Calculated properties

Within AM05, AlY4Ga3 [P4/mmm] is found to have an electronic density of states near the Fermi level (within about 0.2 eV) of 0.416 states/eV per atom.

Within SevenNet-0 (machine-learned potential), V3Mo2 [R-3m, no. 166] is found to have a volume of 14 A^3/atom.

Within PBEsol+SOC, spinel MgV2O4 (+1.6% [001] uniaxial strain, lateral dimensions fixed) (remark: not the ground state) is found to have an electronic density of states near the Fermi level (within about 0.4 eV) of 0.648 states/eV per atom, a maximum local spin moment of 1.765 μB and a largest magnitude of the atomic orbital moment μL of 0.040 μB. When MgV2O4 (Fd-3m) is measured, the ordered moment is 0.47 μB (for V, the component along c, at a low temperature, by neutron diffraction, on a single crystal).

LiIrBi2O6 [R3] (-2.4% biaxial strain in the (11-20) plane) was studied in LAK, where its electronic density of states near the Fermi level (within about 0.2 eV) equals 0.438 states/eV per atom.

HfTi2Fe [Immm] was studied in RPA@r2SCAN, where its formation energy equals -0.1 eV per atom.

Within PET-OMAD-S+D3(BJ) (machine-learned potential), AgCuCdGeSe2S2 [C2, no. 5] is found to have a formation energy of -0.3 eV per atom.

Within sX-LDA, CsCu [Pm-3m, no. 221] (same cell size and shape as CsAu) is found to have a calculated VBM–CBM gap of 0.0 eV.

AgLa2Y [P4mm, no. 99] (same cell size and shape as MgLa2Y) was studied in r2SCAN, where its average nearest-neighbor distance ⟨dNN⟩ equals 3.347 Å and its mean distance d_avg of the 12 nearest atoms from the Ag site equals 3.427 Å.

Within LDA, InAl4As2P3 [R3m] is found to have a volume of 22 A^3/atom.

Rb2AuBr [Fm-3m, no. 225] was studied in vdW-DF3-opt2, where its lowest zone-center optical phonon frequency (negative if imaginary) equals 57.89 cm^-1.

Within optB88-vdW, LuNbS4 [P2/c] is found to have a hole conductivity effective mass (directional harmonic mean) of 0.442 mₑ.

TiCo3B [Pm-3m, no. 221] was studied in HISS, where its aggregate compressional wave velocity VP equals 7.588 km/s, its transverse sound velocity vt of the polycrystalline aggregate equals 4.103 km/s and its Debye temperature derived from elastic moduli equals 630.7 K.